DFT results

* SrCaRu₂O₆ (Imm2, orthorhombic): r²SCAN density of states within about 0.2 eV of the Fermi level 0.282 states/eV per atom, spin polarisation near the Fermi level -99.87 %, largest spin moment on one atom 1.437 μB
* HfTiV₂S₈ (Cmm2, orthorhombic): r²SCAN magnetic moment 0.17 μB/atom
* Ca2SrP2O8 (R-3m), +3.6% uniaxial strain along [0001], other dimensions held: r²SCAN hole mass (harmonic mean over directions) 2.095 m_e, energy relative to the unstrained cell 8.773 meV/atom, uniaxial stress, positive in tension 6.738 GPa
* HfSiO4 (F-43m), -0.75% biaxial strain in the (001) plane: HSE06@PBE calculated band gap 6.37 eV [lab value: unstrained HfSiO4 (amorphous): band gap = 6.0 eV]
* plumbous bromide (P-3m1, trigonal): LDA calculated band gap 2.08 eV [lab value: PbBr2 (Pnma): optical gap = 3.97 eV (8 K, polarized reflectance)]
* Li3PS4 (I-42m), +2% uniaxial strain along [110]: GGA-PBEsol lattice constant a 5.602 Å, lattice constant c 9.801 Å, density 1.944 g/cm³, mean distance to the nearest neighbour 2.196 Å, shortest distance from P to its first shell of neighbours 2.054 Å, longest distance from P to its first shell of neighbours 2.056 Å
* Co2CuAl (P3m1): GGA-PBEsol density of states within about 0.2 eV of the Fermi level 0.864 states/eV per atom, mean Fermi velocity 2.694 10⁵ m/s, spin polarisation near the Fermi level -56.66 %, largest spin moment on one atom 1.671 μB
* ZrSi5C6 (P31m): GFN1-xTB (tight binding) shear modulus (Hill average) 86.52 GPa, Young's modulus (Hill average) 224.7 GPa, elastic constant C11 310.6 GPa, elastic constant C12 137.9 GPa, elastic constant C13 103.8 GPa
* Ta2Se5 (Cmmm), at 2 GPa: WC (remark: doubtful: the average over energy may be far from the value at the Fermi level itself, and can even change the other way) density of states within about 0.2 eV of the Fermi level 0.594 states/eV per atom
* NaYZr₂O₆ (Fm-3m, cubic): GGA-PBE electron effective mass 0.53 m_e
* MgZnSnO₄ (Imma, orthorhombic), at a pressure of 3 GPa: GGA-PBEsol lattice constant a 6.009 Å, lattice constant b 6.208 Å, lattice constant c 8.638 Å, density 5.615 g/cm³, mean distance to the nearest neighbour 2.008 Å, shortest distance from Zn to its first shell of neighbours 2.093 Å
* HfNbFe4 (F-43m): GGA-PBEsol magnetic moment 0.94 μB/atom
* AuCuSn₈ (C222, orthorhombic), +4.5% shear deformation between [100] and [001]: r²SCAN density of states within about 0.2 eV of the Fermi level 0.412 states/eV per atom, energy relative to the unstrained cell 4.673 meV/atom, shear stress 1.290 GPa
* In₂Al₃P₂As₃ (R3m, rhombohedral), at a pressure of 2 GPa: MACE-MPA-0+D3(BJ) (machine-learned potential) lowest optical phonon at the zone centre (negative if imaginary) 39.42 cm⁻¹
* Be₁₂Zr (I4/mmm, tetragonal): GGA-PBEsol calculated band gap 0.00 eV
* rock-salt sodium fluoride, at a pressure of 9 GPa: MACE-MPA-0 (machine-learned potential) volume 11.1 Å³/atom [lab value: NaF (Fm-3m) at ambient pressure: volume = 12.49 Å³/atom (341 K, diffraction)]
* Zr₄Al₃C₆ (P6₃/mmc, hexagonal): SCAN density of states within about 0.4 eV of the Fermi level 0.086 states/eV per atom
* SnSi2O6 (C222), +3% uniaxial strain along [010], other dimensions held: rigid-ion Morse (force field) energy relative to the unstrained cell 6.546 meV/atom, uniaxial stress, positive in tension 4.210 GPa
* Hf₂TiTaO₈ (P2, monoclinic): CHGNet 0.3.0 (machine-learned potential) shear modulus (Hill average) 26.00 GPa, Young's modulus (Hill average) 73.69 GPa, Poisson's ratio (Hill average) 0.417, longitudinal speed of sound in a polycrystal 4.994 km/s, transverse speed of sound in a polycrystal 1.883 km/s, elastic Debye temperature 267.4 K
* SnGe₂SeTe₂ (P3m1, trigonal): GGA-PBEsol volume 26.3 Å³/atom
* CrNiBr₆, 2D sheet: GGA-PBEsol work function 5.99 eV
* Nb₂S₅ (Pbam, orthorhombic): rSCAN (remark: doubtful: it includes the strain energy of another functional's geometry) energy relative to the Cmmm structure -63.01 meV/atom
* Ca₂TiGeO₆ (P4/mmm, tetragonal): CHGNet 0.3.0 (machine-learned potential) shear modulus (Hill average) 96.76 GPa, Young's modulus (Hill average) 247.4 GPa, elastic constant C11 324.1 GPa, elastic constant C12 123.8 GPa, elastic constant C13 119.3 GPa, elastic constant C33 304.7 GPa
* LiScS₂ (P3m1, trigonal), +1% biaxial strain parallel to (0001): PBE+D3(BJ) lattice constant a 3.966 Å, lattice constant c 18.08 Å, density 2.347 g/cm³, mean distance to the nearest neighbour 2.398 Å, shortest distance from Sc to its first shell of neighbours 2.307 Å, longest distance from Sc to its first shell of neighbours 2.794 Å
* NbWS₄, 2D sheet, in-plane uniaxial ε = -1%, ⊥ shortest lattice translation: GGA-PBEsol density of states within about 0.2 eV of the Fermi level 0.460 states/eV per atom, energy relative to the unstrained cell 1.176 meV/atom, uniaxial stress, positive in tension -1.184 N/m
* ordered Ti₁.₅Hf₁.₅N₄ (Imm2, orthorhombic): LDA electron effective mass 0.39 m_e
* Ti₅SiN₈ (F-43m, cubic), -1% biaxial strain parallel to (001): r²SCAN volume 10.3 Å³/atom
* calcium metavanadate (C2/m, monoclinic): BLYP (remark: doubtful) hole mass (harmonic mean over directions) 4.029 m_e
* Ga₃P₂As (P3m1, trigonal): PBE+D3(BJ) (remark: doubtful) mean electronic relative permittivity 11.39
* half-Heusler MgPtSb: GGA-PBEsol density of states within about 0.2 eV of the Fermi level 0.428 states/eV per atom, mean Fermi velocity 7.716 10⁵ m/s
* ordered Nb₀.₅Ta₀.₅C (P4/mmm, tetragonal): MACE-MPA-0 (machine-learned potential) (remark: without LO-TO splitting) highest zone-center phonon 538 cm-1
* BaCaTi₂O₆ (Amm2, orthorhombic): GGA-PBE formation energy -3.12 eV/atom